At the r2SCAN level, Ca<sub>5</sub>Sn<sub>2</sub> (space group No. 66) shows a V/N of 33 Å³ per atom. At the r2SCAN level, Rb2GeSe3 (space group C2/m) shows a V/N of 35 Å³ per atom. Experiment gives Rb2GeSe3 (C2/m) a volume of 33.99 Å³/atom (diffraction). According to r2SCAN, Y<sub>4</sub>HfN<sub>5</sub> (space group No. 87) has a V/N of 14 Å³ per atom. According to r2SCAN, ScRh<sub>2</sub>Sn<sub>2</sub> (space group No. 59) has a V/N of 19 Å³ per atom. According to r²SCAN+rVV10, Na<sub>2</sub>MgBr<sub>2</sub>Cl<sub>2</sub> (space group No. 65) has a V/N of 25 Å³ per atom. At the HSE06 level, Ta<sub>2</sub>Si<sub>2</sub>O<sub>7</sub> (space group No. 36) shows a V/N of 13 Å³ per atom. At the r²SCAN+rVV10 level, ordered Mg<sub>0.25</sub>Zn<sub>0.75</sub>O (space group No. 31) shows a V/N of 12 Å³ per atom. At the r²SCAN+rVV10 level, In2Ta2NbS6 (space group P-62m) shows a V/N of 21 Å³ per atom. According to r²SCAN+rVV10, Pr<sub>3</sub>AsS<sub>5</sub>Cl<sub>2</sub> (space group No. 9) has a V/N of 24 Å³ per atom. According to r2SCAN, CaLaCrTiO<sub>6</sub> (space group No. 7) has a V/N of 11 Å³ per atom. At the r²SCAN+rVV10 level, delafossite CuGaO2 (space group R-3m) shows a V/N of 11 Å³ per atom. In experiments on it, the volume is 11.32 Å³/atom (diffraction). According to PBEsol, B20 ReSi has a V/N of 13 Å³ per atom. In the lab, it shows a volume of 13.61 Å³/atom (diffraction). At the HSE06 level, CaAg2O4 (space group I41/a) shows a V/N of 13 Å³ per atom. According to r2SCAN, GdZnIn (space group No. 194) has a V/N of 23 Å³ per atom. At the r²SCANh level, Tl<sub>4</sub>Au<sub>6</sub>Se<sub>5</sub> (space group No. 157) shows a V/N of 29 Å³ per atom. According to r2SCAN, Nd<sub>3</sub>Ru<sub>2</sub>B<sub>2</sub>N<sub>3</sub> (space group No. 139) has a V/N of 14 Å³ per atom.